Calculated properties

ZrNiGe in No. 62 was studied in vdW-DF2, where its N(E) within ~0.4 eV of E_F equals 0.496 states/eV per atom.
TiTa5C6 in P-3m1 was studied in vdW-DF-cx, where its N(E) within ~0.4 eV of E_F equals 0.312 states/eV per atom.
Within r2SCAN, MgHgGe2As4 in No. 82 is found to have a min. optical phonon freq. at Γ (imag. as negative) of 42.08 cm-1.
Within PBEsol, anatase TiO2 in I41/amd (+1.6% uniaxial strain along [001]) is found to have a min. optical phonon freq. at Γ (imag. as negative) of 140.1 cm-1, a Tr(κ_L)/3 at 300 K of 9.133 W/m·K, a lattice thermal conductivity κ_L along c at 300 K of 6.272 W/m·K and a mean phonon thermal conductivity κ_ph at 300 K, excluding phonon-isotope scattering of 9.161 W/m·K. As measured, TiO2 (I41/amd) has a thermal conductivity of 4.3 W/(m K) (film, 345 nm, along c, 295 K, time-domain thermoreflectance). As measured, TiO2 (anatase, I41/amd) has a thermal conductivity of 5.7 W/(m K) (300 nm polycrystalline sputtered film, through-thickness, electrical conductivity below 3 S/m, pulsed light heating thermoreflectance).
Ca3PbS4 in No. 123 (pressure: 6 GPa) was studied in r2SCAN, where its length of lattice vector a equals 3.975 angstrom, its unit-cell edge length c equals 11.24 angstrom, its density equals 4.261 g/cm^3, its average nearest-neighbor distance equals 2.774 angstrom, its minimum distance from Pb to its nearest neighbors equals 2.811 angstrom and its maximum first-shell bond length around lead equals 2.880 angstrom.
Within rev-vdW-DF2, LuB2C2 in No. 140 is found to have a V/N of 9.7 Å³/atom. In experiments on LuB2C2 (P4/mbm), the volume is 9.76 Å³/atom (diffraction).
Hf2CSn in No. 166 was studied in r2SCAN, where its density equals 11.55 g/cm^3, its average nearest-neighbor distance equals 2.479 angstrom, its length of lattice vector a equals 3.353 angstrom, its unit-cell edge length c equals 21.61 angstrom and its mean distance d_avg of the 3 nearest atoms from the Hf site equals 2.276 angstrom. Experimentally, Hf2CSn (P63/mmc) has a density of 11.8 g/cm³.
TaRuPtCu in Pmmm was studied in HSE06, where its V/N equals 14.3 Å³/atom.
Within PBEsol, YInSi2O7 in No. 5 is found to have a bulk modulus of 146 GPa.
MgSnBr6 in No. 148 was studied in GW (G0W0 from r2SCAN), where its calculated minimum direct band gap equals 3.014 eV.
Within MACE-MPA-0 (machine-learned potential), YPt6Sb in No. 123 is found to have a C44 of 56.44 GPa, a Poisson's ratio from the Hill-averaged bulk and shear moduli of 0.389, a polycrystalline longitudinal elastic wave velocity v_l of 3.963 km s⁻¹, a transverse wave speed c_T in a polycrystalline solid of 1.690 km s⁻¹ and a Θ_D (elastic) of 219.9 K.
Within r2SCAN+rVV10, InGa6P5As2 in No. 160 (-2.25% [11-20] uniaxial strain, lateral dimensions fixed) is found to have a calculated minimum direct band gap of 0.803 eV.
LiBaBi in P63/mmc was studied in PET-MAD-S 1.6 (machine-learned potential) (remark: without LO-TO splitting), where its highest phonon wavenumber at q = 0 (without LO–TO splitting) equals 308 cm-1.
Within r2SCAN, BaSrZnGe in No. 38 (remark: doubtful) is found to have an electrical resistivity at 300 K of 286.8 micro-ohm cm.
Within r2SCAN+SOC, Al5N2As3 in No. 160 (in the Ga5N2As3 lattice) is found to have a N(E) within ~0.2 eV of E_F of 0.052 states/eV per atom.
orthorhombic PtSi in No. 62 was studied in SevenNet-l3i5 (machine-learned potential), where its min. optical phonon freq. at Γ (imag. as negative) equals -42.77 cm-1.
Within PBEsol+DMFT, Mn3Si in Fm-3m is found to have a largest local d moment surviving at long times in the paramagnet of 2.235 μB and a maximum instantaneous local moment of a d shell of 2.706 μB.
Sb2O2Se in No. 11 was studied in r2SCAN+D4 (remark: doubtful), where its hole conductivity effective mass (directional harmonic mean) equals 0.930 m₀.
Within SG4, Ti3SnC in Pm-3m is found to have a Poisson's ratio from the Hill-averaged bulk and shear moduli of 0.375, a polycrystalline longitudinal elastic wave velocity v_l of 5.985 km s⁻¹, a transverse wave speed c_T in a polycrystalline solid of 2.678 km s⁻¹ and a Θ_D (elastic) of 366.4 K.
Within PBEsol, Sn4Se3Te in No. 47 is found to have a min. optical phonon freq. at Γ (imag. as negative) of -28.81 cm-1.
Within PET-OMAD-S (machine-learned potential), MgCd2S3 in No. 156 is found to have a ΔH_f of -0.90 eV per atom.
Within PET-OMat-S (machine-learned potential), Y3Hg2Ga in P4/mmm (on the lattice of Y3Au2Ga) is found to have a min. optical phonon freq. at Γ (imag. as negative) of 56.24 cm-1.
Within HSE06, Rb2HgGeSe4 in I-42m (-1.5% biaxial strain in the (100) plane) is found to have a calculated energy band gap of 2.46 eV.
Within PBEsol, Ca8SnGeP2 in No. 139 is found to have a ΔH_f of -0.78 eV per atom.